Calculated properties

LAK run on TaNb2TiN4 (#160), constrained to the TaNb2VN4 lattice finished: calculated band gap = 0.0 eV
r²SCAN+rVV10 run on SbB2N3 (#12) finished: calculated band gap = 0.7 eV
HSE06 run on W3MoS2Se6 (P3m1) finished: calculated band gap = 1.0 eV
PW91 run on ZrSe2 (#137) finished: calculated band gap = 0.5 eV; vs lab value: ZrSe2 (1T, P-3m1): band gap = 1.1 eV
optB88-vdW run on SrGa2H2 (P-3m1) finished: calculated band gap = 0.0 eV
PBE run on TaNb6C7 (#166), uniaxial strain ε = +1% along [11-20] finished: calculated band gap = 0.0 eV
revTPSS run on GaAlNP (#156), uniaxial strain ε = +1.2% along [11-20] finished: calculated band gap = 0.0 eV
HSE06@PBE run on LiLuO2 (I41/amd) finished: calculated band gap = 6.4 eV
HSE06 run on MgHgIn4S8 (#216) finished: calculated band gap = 1.9 eV
PBEsol run on GaAlPSb (#25) finished: calculated band gap = 0.2 eV
PBEsol run on AlGaB2As4 (#111) finished: calculated band gap = 0.6 eV
PBE+U run on cubic BaTiO3 (#221), uniaxial strain ε = +4.5% along [001] finished: calculated band gap = 1.9 eV; vs lab value: unstrained BaTiO3 (Pm-3m): band gap = 3.41 eV (thermal gap from high-temperature equilibrium conductivity (above 600 C), conductivity minimum vs PO2)
r2SCAN run on A15 Mo3Ir, (001) plane strained biaxially by +2.4% finished: calculated band gap = 0.0 eV; vs lab value: unstrained Mo3Ir (Pm-3n): band gap = 0 eV (a metal, no gap)
GLLB-SC run on TaVO5 (#11), under 8 GPa pressure finished: calculated band gap = 3.1 eV
r2SCAN run on FeAsS (#14), (001) plane strained biaxially by -2.25% finished: calculated band gap = 0.8 eV; vs lab value: unstrained FeAsS (P21/c): band gap = 0.78 eV
GW (G₀W₀@PBE) run on WMoSSe3 (#156), (0001) in-plane biaxial strain of +2%, no out-of-plane cell relaxation finished: calculated band gap = 1.2 eV
HSE06@PBE run on CdZnSe2 (#156), constrained to the CdZnS2 lattice finished: calculated band gap = 1.9 eV; vs lab value: unstrained CdZnSe2 (alloy, F-43m): band gap = 2.1 eV (experimental value quoted from Adachi's 2009 compilation)
PBE run on Hf2NbCN2 (#44) finished: calculated band gap = 0.0 eV
PBE run on Fe2Co4InSb (#166) finished: calculated band gap = 0.0 eV
PBEsol run on Na2NiO2 (#71) finished: calculated band gap = 0.5 eV
HSE06@PBE run on Bi4PO4Cl (C2/m), -3% biaxial strain in the (001) plane finished: calculated band gap = 0.8 eV
RPBE run on Al3In (#139), (001) in-plane biaxial strain of +2%, no out-of-plane cell relaxation finished: calculated band gap = 0.0 eV
GW (G₀W₀@LDA) run on BiTeCl (#186), (0001) in-plane biaxial strain of +1.6%, no out-of-plane cell relaxation finished: calculated band gap = 1.7 eV; vs lab value: unstrained BiTeCl (polar hexagonal layered, P63mc): band gap = 0.7 eV (optical spectroscopy)
HSE06 run on HfSSe (#12), under 4.5 GPa pressure (remark: doubtful: the step to a band edge, which was taken from another method's bands, may not hold here) finished: calculated band gap = 0.5 eV